Computed values

Formula  Space group  Case  Functional  Remark  Result  measured
O8 Sn3 Zn2  C2/m  at p = 1.5 GPa  PBE+D3(BJ)  doubtful  mh* (harmonic average over directions) 5.530 mₑ  -
Ba3 O9 Ti2 Zr1  Amm2  ε_biax = +2% in the (100) plane  WC  -  mh* (harmonic average over directions) 1.429 mₑ  -
Rb2PtSi2  P-3m1  -  DFT (r2SCAN)  doubtful: the gap is so narrow that the bands may be inverted  mh* (harmonic average over directions) 0.335 mₑ  -
Cl3 Cs1 Sr1  Cm  +1.5% uniaxial strain parallel to [100]  DFT-PBEsol  -  computed bandgap energy 4.98 eV  -
NiAs-type SnCu  -  -  r2SCAN+D3(BJ)  -  mean atomic volume 18.3 Å³/atom  volume = 19.33 Å³/atom (diffraction)
Ge1 Sn5 W3  Fmm2  -  DFT-PBE  -  density of states N(E) averaged over approximately EF ± 0.2 eV 0.302 states/eV per atom  -
Ni1 Pt1 Si2  Pmc2₁  -  CHGNet 0.3.0 (machine-learned potential)  -  mean atomic volume 13.7 Å³/atom  -
C1 Ge7 Si6 Sn2  P3m1  -  DFT-PBEsol  -  unit-cell parameter a 3.893 angstrom; c lattice constant 26.05 angstrom; theoretical density 4.499 g/cc; mean nearest-neighbour distance 2.341 angstrom  -
PbCd2Te3  Imm2  -  DFT-PBE  doubtful  mh* (harmonic average over directions) 0.797 mₑ  -
rock-salt GaAs  Fm-3m  -  DFT (r2SCAN)  -  density of states N(E) averaged over approximately EF ± 0.2 eV 0.532 states/eV per atom; Fermi velocity averaged over the Fermi surface 9.322 10⁵ m/s; E − EWZ 391.5 meV atom⁻¹  -
Mg2 Nd1 Sm1  Fm3̄m  -  DFT (r2SCAN)  -  net magnetic moment μ 2.63 μB per atom  -
Fe4 La1 P12  Im3̄  ε_biax = +2.25% in the (001) plane  r2SCAN+rVV10  doubtful  density of states N(E) averaged over approximately EF ± 0.4 eV 0.297 states/eV per atom  -
Al2 Hf1 O6 Sr1  R32  with the lattice vectors of BaAl₂HfO₆  hybrid DFT (HSE06)  -  computed Eg (direct) 5.091 eV  -
TiSeTe  -  sheet  DFT (r2SCAN)  -  density of states N(E) averaged over approximately EF ± 0.2 eV 0.395 states/eV per atom  -
Al1 O3 Sc1  R32  -  MACE-MPA-0+D3(BJ) (machine-learned potential)  -  bulk modulus B0 198 GPa  Al1 O3 Sc1 (orthorhombic perovskite, Pnma): bulk modulus = 218 GPa (298 K)
Ba3 Fe2 Mn3 O12  P6̄2m  -  PBE+U  -  max. atomic spin moment ms 3.990 Bohr magnetons  -
Hg2 Li4 Ni1 Sn1  R3m  +1.6% uniaxial strain parallel to [0001]  DFT (r2SCAN)  -  density of states N(E) averaged over approximately EF ± 0.2 eV 0.327 states/eV per atom; strain energy Es 1.010 meV atom⁻¹; uniaxial stress σ (positive in tension) 1.274 GPa  -
Si2 Sn1  Imm2  -  hybrid DFT (HSE06)  -  computed Eg (direct) 1.266 eV  -
As2 Sn2 Sr1  R3̄m  ε_biax = -1.6% in the (0001) plane  DFT-PBEsol  -  (0001) out-of-plane strain 1.509 %  -
L10 NiCu  P4/mmm  +0.5% uniaxial strain along [110]  DFT-PBEsol  doubtful  density of states N(E) averaged over approximately EF ± 0.2 eV 1.147 states/eV per atom  -
Ba1 Bi1 Mn2 Sb1  P3m1  with the lattice vectors of CaMn₂SbBi  RPBE  -  density of states N(E) averaged over approximately EF ± 0.2 eV 0.460 states/eV per atom; max. atomic spin moment ms 3.267 Bohr magnetons  -
Ca2 O6 Sn1 Zr1  Fm3̄m  at p = 10 GPa  PET-MAD-S 1.6+D3(BJ) (machine-learned potential)  -  mean atomic volume 12.6 Å³/atom  -
Al2 Ga1 In1 O6  R3  +1.2% uniaxial strain parallel to [0001]  DFT-PBEsol  -  strain averaged over the two transverse directions -0.231 %  -
Al2 Ga3 In1 P6  Pm  +1% uniaxial strain parallel to [010]  SevenNet-l3i5 (machine-learned potential)  -  strain energy Es 0.699 meV atom⁻¹; uniaxial stress σ (positive in tension) 1.022 GPa  -
Al4 As5 Ga1  Imm2  -  DFT (LDA)  -  static dielectric constant ε0 12.1  -
Bi1 Sb1 Se3  -  free-standing 2D crystal  DFT (LDA)  doubtful  valence band maximum below the vacuum level 5.83 eV  -
Hf1 O4 Ti1  Pmn2₁  +3% uniaxial strain parallel to [010]  DFT-PBEsol  -  mean atomic volume 18.6 Å³/atom  -
Al3 Ga1 N4  Pm3̄m  at p = 4 GPa  revPBE  without LO-TO splitting  ω_max(Γ) 669 cm⁻¹  -
Ag1 As2 Cu1 S2  Pmn2₁  -  DFT (r2SCAN)  doubtful: so small a gap may close between the k-points  computed bandgap energy 0.07 eV  -
Ge1 Sn1 Te2  -  free-standing 2D crystal, under an in-plane biaxial strain of +2%  revPBE  doubtful  valence band maximum below the vacuum level 4.24 eV  -
Na3Ag2F5  I4/mmm  -  DFT-PBEsol  -  formation enthalpy -1.97 eV/atom  -
delta′-Ti₂N  -  ε_biax = -1.6% in the (001) plane  DFT-PBE  -  (001) out-of-plane strain 0.934 %  -